Within BEEF-vdW, Pd2Pt3Ba8 in C2/m is found to have a computed E_g of 0.0 eV.

Within PBEsol+DMFT, neutral Vac_Mn in Al2Ir3Mn in P4/mmm (supercell size: 24 atoms) is found to have a largest persistent d-electron local moment in the paramagnet of 3.753 μ_B and a maximum short-time (τ = 0) d-shell moment of 3.897 μ_B.

The (001) surface of Sc3Se in Cmcm (8.5 Å film) was studied in DFT (r2SCAN), where its density of states within about 0.2 eV of the Fermi energy equals 1.147 states/eV per atom.

Within MS-PBEl, the IrFe3 (100) surface in Pmmn (4.0 Å thick film) is found to have a work function Φ of 4.8 eV.

hcp aluminum in P63/mmc was studied in DFT-PBEsol, where its atomic volume equals 16 Å³/atom. As measured, Al (Fm-3m) has a volume of 16.60 Å³/atom (diffraction).

Neutral Vac_Te (site 2 of 3) in Zn8S3Se2Te3 in Pm (supercell size: 32 atoms) was studied in DD-r²SCANH, where its computed largest energy gap near the Fermi level equals 2.105 eV and its computed gap between the highest occupied and lowest unoccupied levels equals 2.105 eV.

Neutral B_i in ZnFe8 in I4/mmm (27-atom supercell, Zn-rich conditions) was studied in hybrid DFT (HSE06) (remark: doubtful: it includes the strain energy of another functional's geometry), where its defect formation enthalpy ΔH_f equals 2.0 eV.

The (110) surface of CoPtNi3 in I4mm (3.6 Å film) was studied in EAM (force field), where its surface energy per unit area equals 2.2 J/m^2.

Zn8SeTe7 in Pmm2 was studied in DFT-PBEsol, where its atomic volume equals 27 Å³/atom.

Within PET-MAD-S 1.6 (machine-learned potential), ZnRhRuTi in P4mm (remark: without LO-TO splitting) is found to have a highest Γ-point phonon frequency of 300 cm⁻¹.

the RuRb2Cl5Br (100) surface in I4mm (10.6 Å thick film) was studied in HSEsol, where its computed E_g equals 1.5 eV.

Within vdW-DF2, Ir4ScY3 in P4/mmm (remark: doubtful: it includes the strain energy of another functional's geometry) is found to have a formation energy from the elements of -1.0 eV/atom.